HfSnO$_4$ in C2/m by r2SCAN+D3(BJ) (remark: without LO-TO splitting) => highest zone-center phonon 631 cm-1
Zn$_2$Ga$_2$O$_5$ in R3m by PBEsol+U => volume 11 Å³/atom
MAX-phase Mo$_2$GaC by SCAN+rVV10 => computed band gap 0.0 eV [experimental value: band gap 0 eV (MAX phase, a metal, no gap)]
CaGe in Cmcm by r2SCAN => density 3.801 g/cm³, mean distance to the nearest neighbour 2.844 Å, mean distance from Ca to its 15 nearest neighbours 3.515 Å
CdIn$_2$Se$_4$ in I422 by r2SCAN+D3(BJ) => volume 26 Å³/atom
PbMg$_4$SeTe$_4$ in I4/mmm, P = 4 GPa by r2SCAN => lattice constant a 4.151 Å, lattice constant c 29.27 Å, density 5.886 g/cm³, mean distance to the nearest neighbour 2.860 Å, shortest distance from Pb to its first shell of neighbours 2.935 Å, longest distance from Pb to its first shell of neighbours 3.071 Å
YTiNi$_4$Ga$_2$ in P-6m2 by SevenNet-l3i5 (machine-learned potential) => elastic constant C44 28.58 GPa, Poisson's ratio (Hill average) 0.381, longitudinal speed of sound in a polycrystal 5.030 km/s, transverse speed of sound in a polycrystal 2.209 km/s, elastic Debye temperature 301.4 K
MgTi3C in Pm-3m by HISS+SOC => density of states within about 0.2 eV of the Fermi level 0.414 states/eV per atom
3R-AgInO$_2$ by HSE06 => volume 15 Å³/atom [experimental value: volume 14.63 Å³/atom (diffraction)]
wurtzite InP in P63mc, -0.8% biaxial strain in the (11-20) plane by DSH => computed band gap 1.5 eV [experimental value: InP (P63mc): band gap 1.42 eV (nanostructure, 300 K, photoluminescence)]
TaNbMn in Imma by PBEsol => magnetic moment 0.2 μB/atom
CdHe$_2$TiF$_6$ in Fm-3m by SevenNet-l3i5 (machine-learned potential) => volume 14 Å³/atom